We ran GGA-PBEsol on tetragonal CuPt₆Cr in I4/mmm, no. 139 and found that its volume is 14 Å³ per atom. We ran GGA-PBEsol on monoclinic Sn₃Zn₃Se₂Te₄ in C2/m, no. 12 and found that its volume is 25 Å³ per atom. We ran GGA-PBEsol on orthorhombic VS in Pnma, no. 62 and found that its volume is 13 Å³ per atom. In the lab, it shows a volume of 14.11 Å³/atom (diffraction). We ran AM05 on tetragonal Nb₂HfCaO₈ in I4̄m2, no. 119 and found that its volume is 14 Å³ per atom. When Y6FeAs2 in P-62m is calculated with HSE06 (remark: doubtful: it includes the strain energy of another functional's geometry), the formation energy is -0.7 eV per atom. We ran vdW-DF2 on orthorhombic Ag₂Nb in Immm, no. 71 and found that its lowest optical phonon at the zone centre (negative if imaginary) is 69.99 cm⁻¹. When tetragonal CuIr₃Hf₂Si₄ in P4̄m2, no. 115 is calculated with PET-OMat-S (machine-learned potential), the volume is 15 Å³ per atom. We ran r²SCAN on tetragonal AlW₄Ta₅ in P4/mmm, no. 123 and found that its lattice constant a is 3.274 Å, its lattice constant c is 15.66 Å, its density is 16.50 g/cm³ and its mean distance to the nearest neighbour is 2.776 Å. When tetragonal Ru₂GdSi₂ in I4/mmm, no. 139 is calculated with HISS, the volume is 16 Å³ per atom. When tetragonal Ag₆SrSi₂ in P4/mmm, no. 123 (in the CaAg₆Si₂ lattice) is calculated with HSE06 (remark: doubtful), the shear modulus (Hill average) is 39.12 GPa, the Young's modulus (Hill average) is 102.8 GPa, the elastic constant C12 is 59.10 GPa, the elastic constant C33 is 133.4 GPa, the Poisson's ratio (Hill average) is 0.314 and the longitudinal speed of sound in a polycrystal is 4.295 km/s. We ran LDA on CO2 in P42/mnm and found that its volume is 12 Å³ per atom. Experiment gives CO2 (Pa-3) a volume of 14.82 Å³/atom (150 K, diffraction). When cubic Co₂NbMg in Fm3̄m, no. 225 is calculated with PET-OMat-S (machine-learned potential), the bulk modulus is 152 GPa.